{"compound": "Sc11W12MoO48", "space_group": "P2/m, monoclinic", "method": "r²SCANh", "remark": "the magnetic order is undecided", "maximum local magnetic moment [μ_B]": 1.60, "μ_0M_s [T]": 0.21, "lowest energy among non-FM spin configurations, referenced to FM [meV per magnetic atom]": 8}
{"compound": "Nd2PtO4", "space_group": "Cmce, orthorhombic", "method": "r²SCAN", "atomic volume [Å^3/atom]": 14.6}
{"compound": "Hf5Sn3B", "space_group": "P63/mcm, hexagonal", "system": "(21-30)-oriented surface", "method": "r²SCAN", "E_vac − EF [eV]": 4.41}
{"compound": "BaHfSi3O9", "space_group": "P-6c2, hexagonal", "method": "r²SCAN0", "atomic volume [Å^3/atom]": 14.1, "lab value": "volume = 14.20 Å³/atom (diffraction)"}
{"compound": "Pb2PtO6", "space_group": "P42/mnm, tetragonal", "method": "r²SCAN", "magnetic moment [μB/atom]": 0.00}
{"compound": "Mg8Cd3BeS12", "space_group": "P1, triclinic", "method": "r²SCANh", "theoretical minimum vertical gap between the valence and conduction bands [eV]": 3.87, "bandgap calculated with spin–orbit coupling (SOC) [eV]": 3.86, "mass density [g/cc]": 2.86, "signed distance to the hull of all other phases (positive above) [meV per atom]": 43}
{"compound": "CsNa2F3", "space_group": "Immm", "method": "G0W0@r²SCAN", "theoretical G0W0 band gap [eV]": 10.21}
{"compound": "8-MnP4", "system": "Mo_{Mn} defect", "method": "r²SCAN, against HSE06's band edges", "acceptor level position above Ev [eV]": 0.25, "deepest defect transition level, from the nearer of the VBM and CBM [eV]": 0.25, "peak emission energy Eem of the defect [eV]": 1.33, "classical carrier capture barrier ΔEb [eV]": 6.50}
{"compound": "Cd3ZnS4", "space_group": "P-43m", "method": "r²SCAN", "mass density [g/cc]": 4.63, "signed distance to the hull of all other phases (positive above) [meV per atom]": 13, "cohesive energy per atom [eV/atom]": 2.90}
{"compound": "ZnHfF6", "space_group": "Fm-3m", "system": "temperature: 300", "method": "Boltzmann equation in r²SCAN", "remark": "relaxed again into space group R-3, with a volume 12% smaller than its try's", "direction-averaged lattice contribution to the thermal conductivity at room temperature from Boltzmann transport theory at the r2SCAN level [W m⁻¹ K⁻¹]": 3.14, "smallest principal value of the lattice thermal conductivity tensor at room temperature from the Boltzmann transport equation with r²SCAN [W m⁻¹ K⁻¹]": 2.84, "anisotropy factor κ_lat(max)/κ_lat(min) at room temperature from the BTE with the r2SCAN meta-GGA": 1.32, "r2SCAN BTE mode-averaged phonon linewidth normalized by frequency at room temperature [%]": 4.49, "coherence fraction κC/(κP + κC) at room temperature from r2SCAN BTE calculations [%]": 12.43}
{"compound": "BaTe2O6", "space_group": "Cmcm", "system": "Sb on Te's site", "method": "r²SCAN, against HSE06's band edges", "acceptor level position above Ev [eV]": 1.03, "deepest defect transition level, from the nearer of the VBM and CBM [eV]": 1.03}
{"compound": "YbPd3B", "space_group": "Pm-3m, cubic", "method": "r²SCAN+rVV10", "theoretical energy gap [eV]": 0.00}
{"compound": "Ba5As2O2", "space_group": "Ima2", "method": "r²SCAN+rVV10", "mass density [g/cc]": 5.05, "signed distance to the hull of all other phases (positive above) [meV per atom]": 21, "cohesive energy per atom [eV/atom]": 4.56}
{"compound": "Li2CuF4", "space_group": "Pc, monoclinic", "system": "(010)-oriented surface", "method": "r²SCAN", "r²SCAN ΔE_ads(Cl) [eV]": 1.24}
{"compound": "AgAsO3", "space_group": "R-3", "method": "r²SCAN", "mass density [g/cc]": 6.41, "signed distance to the hull of all other phases (positive above) [meV per atom]": -25, "cohesive energy per atom [eV/atom]": 3.81}
{"compound": "MnMo2S4", "space_group": "C2/m, monoclinic", "method": "r²SCAN+rVV10", "atomic volume [Å^3/atom]": 16.9}